| Compound | Symmetry | System | experiment | Method | Remark | Result |
|---|---|---|---|---|---|---|
| orthorhombic Sr2MgAu4In3 | No. 21 | Li(Au) (site 1 of 3), site fraction 1/12 | - | DFT-r2SCAN | - | density of states within about 0.4 eV of the Fermi energy 0.483 states/eV per atom |
| (010)-oriented orthorhombic Sr2HfTe4 surface | No. 55 | film 19.7 angstroms in thickness | - | DFT-PBEsol | - | surface energy σ 0.50 J/m² |
| InGa2P3 | C2/m | - | - | GFN1-xTB (tight binding) | - | mean atomic volume 24.0 Å³ per atom |
| tetragonal Pt4AgTe8 | No. 119 | Cl(Te) (4-fold site), site fraction 1/16 | - | DFT-HSE06 | - | density of states within about 0.4 eV of the Fermi energy 0.254 states/eV per atom |
| tetragonal PtAuAgZn | No. 99 | - | - | PET-MAD-S 1.6 (machine-learned potential) | - | ΔEf -0.28 eV atom⁻¹ |
| orthorhombic CuGeO3 | No. 51 | - | volume = 11.98 Å³/atom (diffraction) | rVV10 | not the ground state | mean atomic volume 12.3 Å³ per atom |
| Ba2SeTe | P4/mmm | neutral Ba vacancy (next to 4 Se and 2 Te), 32-atom cell, from the pure elements | - | DFT-PBEsol | - | formation energy 6.52 eV |
| cubic MgAuIn | No. 216 | - | - | DFT-r2SCAN | - | mean atomic volume 22.4 Å³ per atom |
| (11-20)-oriented hexagonal KCuTe surface | No. 194 | film 11.0 angstroms in thickness | - | DFT-HSE06 | - | ionisation energy 4.50 eV |
| tetragonal NbCoAl | No. 107 | Ti(Nb), site fraction 1/9 | - | DFT-PBEsol | - | substitution energy E_sub -0.26 eV |
| (101)-oriented tetragonal ScZrSe surface | No. 129 | film 10.4 angstroms in thickness | - | PET-OMat-S (machine-learned potential) | - | surface energy σ 1.37 J/m² |
| (11-20)-oriented rhombohedral La2NiCuO6 surface | No. 148 | film 5.4 angstroms in thickness | - | DFT-r2SCAN | - | net spin moment 0.12 μB/atom |
| Ti3CoSi2 | Pnnm | - | - | AM05 | - | density of states within about 0.4 eV of the Fermi energy 0.789 states/eV per atom |
| orthorhombic SrAl | No. 63 | - | - | DFT-PBEsol | - | density of states within about 0.4 eV of the Fermi energy 0.747 states/eV per atom |
| (110)-oriented monoclinic Sc4ZrRh surface | No. 12 | film 12.6 angstroms in thickness | - | vdW-DF-cx | - | density of states within about 0.2 eV of the Fermi energy 1.142 states/eV per atom |
| monoclinic CsSnFBr2 | No. 11 | - | - | DFT-r2SCAN | - | conduction-band effective mass 0.55 m_0 |
| (001)-oriented orthorhombic DyNiIn2 surface | No. 63 | film 3.7 angstroms in thickness | - | SevenNet-l3i5 (machine-learned potential) | - | surface energy σ 0.93 J/m² |
| Cu3Sn | - | (111) film, around 9 angstroms thick, outermost tin swapped out for indium | - | DFT-r2SCAN | - | density of states within about 0.2 eV of the Fermi energy 0.359 states/eV per atom |
| tetragonal Sr2Au | No. 140 | - | - | DFT-HSE06 | - | density of states within about 0.4 eV of the Fermi energy 0.636 states/eV per atom |
| (100)-oriented tetragonal ThIrSi3 surface | No. 107 | film 8.5 angstroms in thickness | - | r2SCAN+D3(BJ)-ATM+SOC | - | electron work function 4.07 eV |
| (101)-oriented tetragonal Ru2Co2CuAl5 surface | No. 123 | film 11.6 angstroms in thickness | - | r2SCAN+rVV10 | - | net spin moment 0.18 μB/atom |
| rhombohedral ordered Hg0.25Zn0.75S | No. 160 | V(Zn)⁰ (site 6 of 6), 48-atom supercell, referenced to the pure elements | - | DFT (LDA) | doubtful: it includes the strain energy of another functional's geometry | formation energy 3.79 eV |
| (010)-oriented monoclinic Cd3Hg2Se2Te3 surface | No. 8 | film 6.7 angstroms in thickness | - | DFT-r2SCAN | - | surface energy σ 0.25 J/m² |
| ferroelectric LiNbO3 | R3c | Pd substituting for Nb, 1 in 8 | - | r2SCAN+rVV10 | - | total magnetization of the cell 1 μ_B; maximum site-projected spin moment 0.255 μ_B |